First-principles data

Cu4Zn3 (C2/m); r²SCAN; shear modulus 40 GPa; Young's modulus 108 GPa
Ga(SO4)F (C2/c); r2SCAN+rVV10; calculated band gap 5.09 eV
MgAl2O4 (R3m); r²SCAN; volume 9.4 Å³ per atom; vs experiment: MgAl2O4 (Fd-3m): volume 9.87 Å³/atom (diffraction)
FeGa3S6 (P1); r²SCAN; largest atomic moment 3.55 μB; magnetisation 0.00 T; lead of parallel spins over the best other order -34 meV per magnetic atom
KTlHgF6 (P-6); r²SCAN; magnetic moment 0.00 μB per atom
HfTi2B6 (P6/mmm); r²SCAN; density 6.97 g/cm³; energy above competing phases 11 meV/atom; cohesive energy 6.96 eV/atom; states at Fermi level 0.12 per eV per atom
Ca4MgSe3F4 (R-3m); HSE06; calculated least direct gap 3.67 eV
Na3BiZn2O6 (C2/m); r²SCAN; density 6.04 g/cm³; energy above competing phases 2 meV/atom; cohesive energy 3.69 eV/atom